Compound & Symmetry & System & Method & Remark & Result & measured \\
\hline
face-centered cubic tin & - & - & DFT (PBE) & - & a 4.829 Å; theoretical density 7.003 g cm⁻³; average nearest-neighbor distance ⟨d$_{NN}$⟩ 3.414 Å; shortest interatomic distance 3.414 Å & Sn (white tin, I41/amd): density 7.3 g/cm³ (293 K) \\
rhombohedral lanthanum bismuth oxide LaBiO$_3$ & R3c & germanium substituting for bismuth, 1-in-6 replacement & DFT (PBEsol) & - & a 6.215 Å; lattice parameter c 14.48 Å; average distance from the dopant site to its 6 nearest neighbors 2.209 Å; lattice volume change on a per-atom basis -2.971 % & - \\
monoclinic HfS$_2$Se$_2$Sn & P2/m & - & PBE+D3(BJ) & - & a 5.898 Å; lattice parameter b 3.711 Å; lattice parameter c 6.461 Å; theoretical density 6.099 g cm⁻³; average nearest-neighbor distance ⟨d$_{NN}$⟩ 2.605 Å; angle β between the conventional lattice vectors a and c 91.57 deg & - \\
monoclinic tungsten chromium silicide WCrSi$_4$ & C2/m & - & DFT (PBEsol) & - & a 8.279 Å; lattice parameter b 3.140 Å; lattice parameter c 6.255 Å & - \\
monoclinic BiSbSe$_4$Tl$_2$ & C2/m & - & DFT (PBEsol) & - & a 14.94 Å; lattice parameter b 4.197 Å; lattice parameter c 7.270 Å; theoretical density 7.789 g cm⁻³; average nearest-neighbor distance ⟨d$_{NN}$⟩ 2.966 Å; angle β between the conventional lattice vectors a and c 99.31 deg & - \\
orthorhombic CN$_2$NbTa$_2$ & Amm2 & - & r2SCAN meta-GGA & - & a 2.920 Å; lattice parameter b 9.201 Å; lattice parameter c 5.211 Å; theoretical density 11.74 g cm⁻³; average nearest-neighbor distance ⟨d$_{NN}$⟩ 2.099 Å; shortest interatomic distance 2.052 Å & - \\
alpha-MgH2 & P42/mnm & Cu substituting for Mg, 1 in 16 & r2SCAN meta-GGA & - & a 4.436 Å; lattice parameter c 2.980 Å; average distance from the dopant site to its 6 nearest neighbors 1.774 Å; lattice volume change on a per-atom basis -1.929 % & - \\
Sc3Al2N5 & Immm & - & DFT (PBE) & - & a 3.055 Å; lattice parameter b 4.427 Å; lattice parameter c 15.27 Å; theoretical density 4.162 g cm⁻³; average nearest-neighbor distance ⟨d$_{NN}$⟩ 2.121 Å; avg. distance from Al to its 6 NNs 2.123 Å & - \\
PdNi & R-3m & Al substituting for Ni, 12.5% Al & DFT-LDA & - & a 2.639 Å; lattice parameter c 12.41 Å; average distance from the dopant site to its 12 nearest neighbors 2.605 Å; lattice volume change on a per-atom basis 0.985 % & - \\
magnesium zinc oxide MgZn$_2$O$_3$ & - & (010) thin film, film thickness ~15 Å, {110}-oriented with respect to the parent cubic axes & DFT (PBE) & - & a 3.274 Å; lattice parameter b 4.593 Å; average nearest-neighbor distance ⟨d$_{NN}$⟩ 1.959 Å; z$_{max}$ − z$_{min}$ of the atomic positions 12.96 Å & - \\
yavapaiite-type BaGeO$_8$P$_2$ & - & fluorine substituting for oxygen (4-fold site), 1-in-24 replacement & DFT (PBEsol) & - & a 8.064 Å; lattice parameter b 5.189 Å; lattice parameter c 7.696 Å; mean nearest-neighbor distance d$_{NN}$ of the dopant site 1.629 Å; lattice volume change on a per-atom basis 2.513 % & - \\
CsCl-type CuSc & - & - & DFT (PBE) & - & a 3.259 Å; theoretical density 5.207 g cm⁻³; average nearest-neighbor distance ⟨d$_{NN}$⟩ 2.822 Å; avg. distance from Sc to its 8 NNs 2.822 Å & a = 3.257 Å (experimental lattice constant quoted from earlier work) \\
body-centered cubic tungsten & - & substitutional nickel impurity, 1-in-32 replacement & DFT (PBEsol) & - & a 3.146 Å; average distance from the dopant site to its 8 nearest neighbors 2.718 Å; lattice volume change on a per-atom basis -0.771 % & - \\
monoclinic zirconium tantalum carbide ZrTa$_4$C$_5$ & C2/m & - & r2SCAN meta-GGA & - & a 10.57 Å; lattice parameter b 3.184 Å; lattice parameter c 7.809 Å & - \\
orthorhombic Ba$_2$I$_2$O & Ibam & selenium substituting for iodine, with 12.5% selenium & DFT (PBE) & - & a 7.720 Å; lattice parameter b 13.89 Å; lattice parameter c 6.821 Å; average distance from the dopant site to its 10 nearest neighbors 3.799 Å; lattice volume change on a per-atom basis -1.564 % & - \\
monoclinic BrMnS$_2$Sb & C2/m & - & DFT (PBEsol) & - & a 12.40 Å; lattice parameter b 3.811 Å; lattice parameter c 9.295 Å; theoretical density 4.851 g cm⁻³; average nearest-neighbor distance ⟨d$_{NN}$⟩ 2.522 Å; angle β between the conventional lattice vectors a and c 91.56 deg & a = 12.669, b = 3.851, c = 9.585 Å (diffraction, on the paper's own axes) \\
Ge3SSeTe & P3m1 & Al substituting for Ge (next to 3 S and 3 Se), 1 in 12 & DFT (PBEsol) & - & a 3.957 Å; lattice parameter c 9.749 Å; average distance from the dopant site to its 6 nearest neighbors 2.598 Å; lattice volume change on a per-atom basis -1.401 % & - \\
orthorhombic Pt$_2$Si (diplatinum silicide) & Fmmm & ε$_{biaxial}$ = +1.2%, strain plane (110) & DFT (PBEsol) & - & a 5.515 Å; lattice parameter b 5.622 Å; lattice parameter c 6.022 Å & - \\
TaNbO5 & Pmc21 & Ru substituting for Ta, 1 in 4 & DFT (PBEsol) & - & a 3.510 Å; lattice parameter b 12.10 Å; lattice parameter c 5.527 Å; average distance from the dopant site to its 5 nearest neighbors 1.875 Å; lattice volume change on a per-atom basis -3.017 % & - \\
tetragonal ordered Cd$_{0.5}$Hg$_{0.5}$Se & P$\bar{4}$m2 & aluminum substituting for mercury, 25% Al-doped, under +0.5% (001) epitaxial strain & DFT (PBE) & - & a 4.435 Å; lattice parameter c 6.102 Å; average distance from the dopant site to its 4 nearest neighbors 2.495 Å; lattice volume change on a per-atom basis -1.288 % & - \\
orthorhombic Ge$_2$LiN$_3$ & Cmc2$_1$ & - & r2SCAN meta-GGA & - & a 9.541 Å; lattice parameter b 5.514 Å; lattice parameter c 5.046 Å; theoretical density 4.860 g cm⁻³; average nearest-neighbor distance ⟨d$_{NN}$⟩ 1.862 Å; shortest interatomic distance 1.795 Å & a = 9.552, b = 5.523, c = 5.039 Å (powder, time-of-flight neutron diffraction, on the paper's own axes) \\
3R-niobium disulphide & - & - & r2SCAN+D3(BJ) & - & a 3.330 Å; lattice parameter c 18.15 Å & a = 3.34, c = 17.86 Å \\
Sn4SiGe3 & Pm & - & DFT (PBEsol) & - & a 6.092 Å; lattice parameter b 4.301 Å; lattice parameter c 8.582 Å & - \\
monoclinic hafnium niobium carbide Hf$_2$Nb$_4$C$_5$ & C2 & - & DFT (PBE) & - & a 5.574 Å; lattice parameter b 9.573 Å; lattice parameter c 5.570 Å; theoretical density 9.376 g cm⁻³; average nearest-neighbor distance ⟨d$_{NN}$⟩ 2.170 Å; angle β between the conventional lattice vectors a and c 110.0 deg & - \\
RuCuAl12 & Amm2 & - & r2SCAN meta-GGA & doubtful: the k-mesh, or the interpolation on it, may be too coarse & a 8.831 Å; lattice parameter b 7.543 Å; lattice parameter c 6.521 Å & - \\
trigonal ordered Mg$_{0.25}$Zn$_{0.75}$S$_{0.5}$Se$_{0.5}$ & P3m1 & - & r2SCAN meta-GGA & - & a 3.957 Å; lattice parameter c 12.94 Å & - \\
trigonal GeSeSn$_2$Te$_2$ & P3m1 & - & DFT (PBE) & - & a 4.330 Å; lattice parameter c 10.97 Å; theoretical density 6.003 g cm⁻³; average nearest-neighbor distance ⟨d$_{NN}$⟩ 2.941 Å; shortest interatomic distance 2.890 Å & - \\
IrPd & R-3m & - & DFT (PBE) & - & a 2.762 Å; lattice parameter c 26.97 Å; theoretical density 16.70 g cm⁻³; average nearest-neighbor distance ⟨d$_{NN}$⟩ 2.717 Å; shortest interatomic distance 2.672 Å & - \\
trigonal ordered MoS$_{1.5}$Se$_{0.5}$ & P3m1 & chlorine substituting for sulfur (site 3 of 3), 1-in-12 replacement & PBE+D3(BJ) & - & a 3.182 Å; lattice parameter c 12.24 Å; average distance from the dopant site to its 3 nearest neighbors 2.517 Å; lattice volume change on a per-atom basis 0.340 % & - \\
trigonal ordered Ga$_{0.5}$Al$_{0.5}$Sb & P3m1 & - & DFT (PBEsol) & - & a 4.330 Å; lattice parameter c 7.129 Å; theoretical density 4.881 g cm⁻³; average nearest-neighbor distance ⟨d$_{NN}$⟩ 2.655 Å; shortest interatomic distance 2.654 Å & - \\
Mo3NbS8 & P-6m2 & P substituting for S (site 4 of 4), 12.5% P & r2SCAN+D3(BJ) & - & a 3.224 Å; lattice parameter c 24.25 Å; average distance from the dopant site to its 3 nearest neighbors 2.400 Å; lattice volume change on a per-atom basis -0.322 % & - \\
tetragonal ordered HfSn$_{0.5}$Si$_{0.5}$O$_4$ & I$\bar{4}$m2 & - & DFT (PBEsol) & - & a 6.703 Å; lattice parameter c 6.365 Å; theoretical density 7.337 g cm⁻³; average nearest-neighbor distance ⟨d$_{NN}$⟩ 1.839 Å; avg. distance from Si to its 4 NNs 1.650 Å & - \\